{"formula": "BaZnBiBr", "sg": "R-3m", "xc": "r2SCAN", "density [g/cm³]": 5.851, "mean distance to the nearest neighbour [Å]": 3.014, "lattice constant a [Å]": 4.800, "lattice constant c [Å]": 41.95, "mean distance from the Zn site to its 4 nearest neighbours [Å]": 2.854}
{"formula": "Ge4I5Br3", "sg": "Cm", "xc": "r2SCAN+rVV10", "density [g/cm³]": 4.812, "mean distance to the nearest neighbour [Å]": 2.832, "lattice constant a [Å]": 14.34, "lattice constant b [Å]": 8.301, "lattice constant c [Å]": 6.757, "β of the conventional cell [°]": 91.44}
{"formula": "GeSnSSe", "sg": "Cm", "xc": "PBEsol", "density [g/cm³]": 5.484, "mean distance to the nearest neighbour [Å]": 2.554, "lattice constant a [Å]": 13.80, "lattice constant b [Å]": 3.961, "lattice constant c [Å]": 8.344, "β of the conventional cell [°]": 126.6}
{"formula": "BaAuZn3", "sg": "I4mm", "xc": "r2SCAN", "density [g/cm³]": 7.945, "mean distance to the nearest neighbour [Å]": 2.780, "lattice constant a [Å]": 4.512, "lattice constant c [Å]": 10.89, "mean distance from the Zn site to its first shell of neighbours [Å]": 2.628}
{"formula": "Li3LaAs2", "sg": "P-3m1", "xc": "HSE06", "density [g/cm³]": 4.488, "mean distance to the nearest neighbour [Å]": 2.699, "lattice constant a [Å]": 4.335, "lattice constant c [Å]": 7.036, "mean distance from the As site to its 10 nearest neighbours [Å]": 2.882, "experimental value": "a = 4.357 Å (single crystal, single-crystal X-ray diffraction)"}
{"formula": "Pt2Al3", "sg": "I4/mmm", "xc": "r2SCAN", "density [g/cm³]": 10.62, "mean distance to the nearest neighbour [Å]": 2.616, "lattice constant a [Å]": 3.303, "lattice constant c [Å]": 13.51, "mean distance from the Pt site to its 8 nearest neighbours [Å]": 2.670, "experimental value": "Pt2Al3 (phase not stated): density 9.862 g/cm³ (phase stable below 1794 K, X-ray)"}
{"formula": "HgAs2", "sg": "Pna2_1", "xc": "r2SCAN", "density [g/cm³]": 7.040, "mean distance to the nearest neighbour [Å]": 2.481, "lattice constant a [Å]": 10.33, "lattice constant b [Å]": 5.792, "lattice constant c [Å]": 5.524, "mean distance from As to its 2 nearest neighbours [Å]": 2.436}
{"formula": "rucklidgeite (PbBi2Te4)", "sg": "R-3m", "xc": "r2SCAN+rVV10", "density [g/cm³]": 7.745, "mean distance to the nearest neighbour [Å]": 3.131, "lattice constant a [Å]": 4.442, "lattice constant c [Å]": 42.75, "mean distance from the Bi site to its 6 nearest neighbours [Å]": 3.165, "experimental value": "density 7.93 g/cm³ (trigonal, X-ray density), a = 4.438, c = 41.775 Å (powder X-ray diffraction)"}
{"formula": "HfNbAl4", "sg": "F-43m", "xc": "r2SCAN", "density [g/cm³]": 6.399, "mean distance to the nearest neighbour [Å]": 2.735, "lattice constant a [Å]": 7.329, "mean distance from the Hf site to its 16 nearest neighbours [Å]": 3.072}
{"formula": "zinc-blende SiGe", "case": "+1% axial strain in the [110] direction", "xc": "r2SCAN", "density [g/cm³]": 3.902, "mean distance to the nearest neighbour [Å]": 2.401, "shortest distance from Si to its first shell of neighbours [Å]": 2.401, "longest distance from Si to its first shell of neighbours [Å]": 2.410, "mean transverse strain [%]": -0.186}
{"formula": "Cd4Zn2SeS3Te2", "sg": "C2", "xc": "HSE06", "density [g/cm³]": 5.185, "mean distance to the nearest neighbour [Å]": 2.533, "lattice constant a [Å]": 5.993, "lattice constant b [Å]": 18.03, "lattice constant c [Å]": 5.992, "β of the conventional cell [°]": 90.22}
{"formula": "Al4SbAs3", "sg": "P-43m", "xc": "r2SCAN", "density [g/cm³]": 3.859, "mean distance to the nearest neighbour [Å]": 2.499, "lattice constant a [Å]": 5.804, "mean distance from As to its 4 nearest neighbours [Å]": 2.484, "mean distance from Sb to its 4 nearest neighbours [Å]": 2.605}
{"formula": "LaAgCuGa3", "sg": "P-6m2", "xc": "r2SCAN", "density [g/cm³]": 7.750, "mean distance to the nearest neighbour [Å]": 2.720, "lattice constant a [Å]": 5.513, "lattice constant c [Å]": 4.229, "mean distance from the Ga site to its 8 nearest neighbours [Å]": 2.702}
{"formula": "hexagonal lithium zinc antimonide", "xc": "r2SCAN", "density [g/cm³]": 5.321, "mean distance to the nearest neighbour [Å]": 2.727, "lattice constant a [Å]": 4.417, "lattice constant c [Å]": 7.169, "mean distance from the Zn site to its 7 nearest neighbours [Å]": 2.746, "experimental value": "density 5.222 g/cm³ (GaGeLi type), a = 4.42 Å"}
{"formula": "CaCu2In", "sg": "P4/mmm", "xc": "r2SCAN", "density [g/cm³]": 6.149, "mean distance to the nearest neighbour [Å]": 2.924, "lattice constant a [Å]": 4.567, "lattice constant c [Å]": 3.651, "mean distance from the Cu site to its 12 nearest neighbours [Å]": 3.026}
{"formula": "Cs3NaAu2AsP", "sg": "Pm", "xc": "r2SCAN", "density [g/cm³]": 5.132, "mean distance to the nearest neighbour [Å]": 2.910, "lattice constant a [Å]": 5.615, "lattice constant b [Å]": 7.264, "lattice constant c [Å]": 7.832, "β of the conventional cell [°]": 111.0}
{"formula": "GeTe", "sg": "P3m1", "xc": "r2SCAN+rVV10", "density [g/cm³]": 5.417, "mean distance to the nearest neighbour [Å]": 2.750, "lattice constant a [Å]": 3.942, "lattice constant c [Å]": 4.562, "mean distance from the Te site to its 3 nearest neighbours [Å]": 2.750, "experimental value": "GeTe (R3m): density 6.2 g/cm³"}
{"formula": "Fr2CsAuF6", "sg": "Fm-3m", "xc": "r2SCAN", "density [g/cm³]": 6.348, "mean distance to the nearest neighbour [Å]": 2.457, "lattice constant a [Å]": 9.765, "mean distance from the Au site to its 6 nearest neighbours [Å]": 2.125}
{"formula": "Au2HPS4", "sg": "P1", "xc": "PBEsol", "density [g/cm³]": 5.300, "mean distance to the nearest neighbour [Å]": 1.949, "lattice constant b [Å]": 5.933, "lattice constant c [Å]": 6.393, "mean distance from the Au site to its 4 nearest neighbours [Å]": 2.700}
{"formula": "Be3CdTe4", "sg": "P-43m", "xc": "r2SCAN", "density [g/cm³]": 5.264, "mean distance to the nearest neighbour [Å]": 2.528, "lattice constant a [Å]": 5.896, "mean distance from the Be site to its 4 nearest neighbours [Å]": 2.497}
{"formula": "TiIn4N5", "sg": "I-4m2", "xc": "r2SCAN", "density [g/cm³]": 6.420, "mean distance to the nearest neighbour [Å]": 2.103, "lattice constant a [Å]": 3.476, "lattice constant c [Å]": 24.71, "mean distance from the Ti site to its 4 nearest neighbours [Å]": 1.997}
{"formula": "Ir3PtGe4", "sg": "P4/mmm", "xc": "r2SCAN", "density [g/cm³]": 14.94, "mean distance to the nearest neighbour [Å]": 2.676, "lattice constant a [Å]": 2.941, "lattice constant c [Å]": 13.65, "mean distance from the Ge site to its first shell of neighbours [Å]": 2.840}
{"formula": "silicon ditelluride", "sg": "Ibam", "xc": "r2SCAN+D3(BJ)", "density [g/cm³]": 4.518, "mean distance to the nearest neighbour [Å]": 2.522, "lattice constant a [Å]": 6.775, "lattice constant b [Å]": 9.553, "lattice constant c [Å]": 6.435, "mean distance from Te to its 2 nearest neighbours [Å]": 2.522, "experimental value": "SiTe2 (phase not stated): density 4.39 g/cm³"}
{"formula": "BaPt2BAs", "sg": "I4mm", "xc": "r2SCAN", "density [g/cm³]": 10.07, "mean distance to the nearest neighbour [Å]": 2.462, "lattice constant a [Å]": 4.067, "lattice constant c [Å]": 12.22, "mean distance from the Pt site to its 2 nearest neighbours [Å]": 2.140}